PBEsol predicts that La₁₀MgCd [I4/mmm, tetragonal] has a lowest optical phonon at the zone centre (negative if imaginary) of 40.34 cm⁻¹.
SCAN+rVV10 predicts that LiZrRuAs [F4̄3m, cubic] has a theoretical smallest direct gap of 1.349 eV.
LDA gives Pb4SeTe3 [P4/mmm] (remark: without LO-TO splitting) a highest zone-center phonon frequency of 116 cm-1.
PBEsol predicts that O3-NaScO₂ has an elastic constant C13 of 40.43 GPa, an elastic constant C33 of 175.3 GPa, an elastic constant C44 of 51.37 GPa, a Poisson's ratio (Hill average) of 0.223, a longitudinal speed of sound in a polycrystal of 7.694 km/s and a transverse speed of sound in a polycrystal of 4.595 km/s.
HSE06 gives corundum-type V₂O₃ (+2.4% strain applied along the [0001] axis) a largest spin moment on one atom of 1.676 μB, an energy relative to the unstrained cell of 4.922 meV/atom and a uniaxial stress, positive in tension of 6.497 GPa. Experimentally, unstrained V2O3 (R-3c) has an ordered moment of 1.2 μB (for V).
PET-MAD-S 1.6 (machine-learned potential) predicts that IrPdHf₂ [Fm3̄m, cubic] has a formation energy of -0.8 eV/atom.
r²SCAN predicts that Rh2Co3Ni [C2/m] (+1% uniaxial strain along [001]) has a net magnetic moment of 1.4 μB/atom.
revTPSS gives LiMgIrSn [F4̄3m, cubic] a formation energy of -0.5 eV/atom.
LMBJ predicts that TlSe-type InGaSe₂ has a theoretical band gap of 0.2 eV.
r²SCAN predicts that TiMo₂TaSi₄ [Pmm2, orthorhombic] has a formation energy of -0.3 eV/atom.
PBEsol+DMFT predicts that WRu₃Al₂ [P4/mmm, tetragonal] (+1% equibiaxial strain in (100)) has a largest lasting moment of a d shell in the paramagnet of 0.065 μB, a largest instantaneous moment of a d shell of 1.483 μB and a mass enhancement of the quasiparticles of 1.090.
MACE-MPA-0 (machine-learned potential) predicts that MgZnCd2Te2Se2 [Cm] has a formation energy of -0.7 eV/atom.
PBEsol predicts that Cd₂Zn₂S₃Te [R3m, rhombohedral] (remark: doubtful: two programs disagree under PBEsol) has a mean lattice thermal conductivity at 300 K of 1.732 W/(m K), a lattice thermal conductivity across the c axis at 300 K of 2.195 W/(m K), a lattice thermal conductivity along the c axis at 300 K of 0.808 W/(m K) and a mean lattice thermal conductivity at 300 K with a single isotope of each element of 1.761 W/(m K).
SG4 gives TaNbFe [Imma, orthorhombic] a density of states within about 0.2 eV of the Fermi level of 1.107 states/eV per atom.
r²SCAN gives In₂AlP₂As [I4̄m2, tetragonal] (+0.8% equibiaxial strain in (001)) a lattice constant a of 4.146 Å, a lattice constant c of 17.33 Å, a density of 4.388 g/cm³, a mean distance to the nearest neighbour of 2.497 Å, a shortest distance from In to its first shell of neighbours of 2.561 Å and a longest distance from In to its first shell of neighbours of 2.610 Å.
CAM-B3LYP predicts that MgZn₅S₃Se₃ [P3m1, trigonal] has a theoretical smallest direct gap of 5.446 eV.
PBEsol gives SrSnSe2 [R-3m] an elastic constant C13 of 39.33 GPa, an elastic constant C33 of 77.27 GPa, an elastic constant C44 of 42.00 GPa, a Poisson's ratio (Hill average) of 0.267, a longitudinal speed of sound in a polycrystal of 4.046 km/s and a transverse speed of sound in a polycrystal of 2.281 km/s.
r²SCAN gives K₃SbS₂Se₂ [Fmm2, orthorhombic] a volume of 31 Å³/atom.
HSE06 gives TiVC [P4/nmm, tetragonal] a density of states within about 0.2 eV of the Fermi level of 0.476 states/eV per atom.
r²SCAN gives BePd₂ [I4/mmm, tetragonal] a density of 9.925 g/cm³, a mean distance to the nearest neighbour of 2.403 Å, a lattice constant a of 2.752 Å, a lattice constant c of 9.801 Å and a mean distance from the Pd site to its 4 nearest neighbours of 2.403 Å. When it is measured, a = 2.75, c = 9.715 Å (295 K, powder X-ray diffraction).
PBEsol+SOC gives Ti4IrAg [P4/mmm] (at 2 GPa) a density of states within about 0.2 eV of the Fermi level of 0.543 states/eV per atom.
AM05 predicts that NiSn₂ [Fm3̄m, cubic] (remark: doubtful) has a density of states within about 0.4 eV of the Fermi level of 0.375 states/eV per atom.
HSE06 predicts that CaGaAlSe₂S₂ [P2₁, monoclinic] (remark: doubtful) has a mean electron effective mass of 0.48 m_e.
r2SCAN+D4 predicts that AgAlSiS4 [I-4] (+0.5% biaxial strain in the (001) plane) has a static dielectric constant of 7.